Computed values

- CaOCl (C2/m): r2SCAN+D3(BJ) volume 19.3 Å^3/atom
- monoclinic platinum zinc oxide (Pt3Zn2O8) (C2/m): PBEsol volume 11.5 Å^3/atom
- rhombohedral Fe-Ni compound Fe3Ni (R-3m): PET-OMat-S (machine-learned potential) volume 11.5 Å^3/atom
- trigonal La-Zn-In compound La3ZnIn2 (P-3m1): r²SCAN volume 29.8 Å^3/atom
- orthorhombic Ca-Pd-Sn compound CaPd2Sn (Pmmn): PBEsol volume 20.6 Å^3/atom
- orthorhombic Cu2LuO2SScSe (Imm2): r²SCAN volume 14.8 Å^3/atom
- monoclinic CdCu4Ge2S2Se6Zn (Cm): MACE-MPA-0+D3(BJ) (machine-learned potential) volume 21.4 Å^3/atom
- tetragonal Ta-Pd-Al compound TaPd5Al4 (P4/mmm): PET-OMat-S (machine-learned potential) volume 14.9 Å^3/atom
- orthorhombic Cr-Ir-Rh compound CrIr2Rh (Ama2): r²SCAN volume 13.7 Å^3/atom
- tetragonal cerium nickel germanide (CeNi2Ge2) (I4/mmm): PBEsol volume 16.1 Å^3/atom
- tetragonal Al5LiS4Se4 (P-42m): PET-OMAD-S (machine-learned potential) volume 22.2 Å^3/atom
- tetragonal W-Pd-Ga compound WPd6Ga (P4/mmm): PBEsol volume 14.5 Å^3/atom
- orthorhombic cobalt nickel silicide (CoNiSi4) (Pmmn): r²SCAN volume 12.6 Å^3/atom
- orthorhombic titanium nickel silicide (Ti3Ni4Si4) (Immm): PET-OMat-S (machine-learned potential) volume 13.0 Å^3/atom
- rhombohedral SeTe2Zr3 (R32): PBEsol volume 22.1 Å^3/atom
- RbScTe2 (P63/mmc): MACE-MPA-0+D3(BJ) (machine-learned potential) volume 33.1 Å^3/atom
- BaMg2Ga6 (Immm): PBEsol volume 21.5 Å^3/atom
- orthorhombic Sc-Cu-Al-Ga compound ScCu2AlGa2 (Cccm): PET-OMat-S (machine-learned potential) volume 15.8 Å^3/atom
- orthorhombic BaO3Ti: r²SCAN volume 13.1 Å^3/atom [experiment: volume = 12.85 Å³/atom (diffraction)]
- Pd3As2 (Ibam): PET-MAD-S 1.6 (machine-learned potential) volume 16.6 Å^3/atom
- Pd6AlCd (P4/mmm): PET-OMat-S (machine-learned potential) volume 15.6 Å^3/atom
- Rb2PdI6 (I4/m): HSE06 volume 41.6 Å^3/atom [experiment: Rb2PdI6 (Fm-3m): volume = 38.87 Å³/atom (diffraction)]
- fluorite-type PtSn2: r2SCAN+SOC volume 22.6 Å^3/atom [experiment: volume = 22.25 Å³/atom (diffraction)]
- orthorhombic Pu (Fddd): PET-OMat-S (machine-learned potential) volume 17.7 Å^3/atom [experiment: Pu (P21/m): volume = 20.04 Å³/atom (diffraction)]
- tetragonal GePd2Pt2Si (P4mm): PET-OMat-S (machine-learned potential) volume 15.8 Å^3/atom
- tetragonal Al2SeSi (I-42d): HSE06 volume 23.3 Å^3/atom
- monoclinic cesium potassium oxide (CsKO) (C2/m): MACE-MPA-0 (machine-learned potential) volume 36.8 Å^3/atom
- hexagonal La-Y-In compound LaY2In6 (P6/mmm): r²SCAN volume 26.2 Å^3/atom
- trigonal Ga2In2PSb3 (P3m1): r²SCAN volume 29.6 Å^3/atom
- orthorhombic Y-In-Sc-Pd compound YIn2Sc3Pd6 (Immm): optPBE-vdW volume 18.7 Å^3/atom
- monoclinic tantalum nickel sulfide (TaNi2S3) (P2_1/m): rev-vdW-DF2 volume 17.0 Å^3/atom
- monoclinic Hf2S4Se2Sn (Cm): HSE06+D3 volume 24.3 Å^3/atom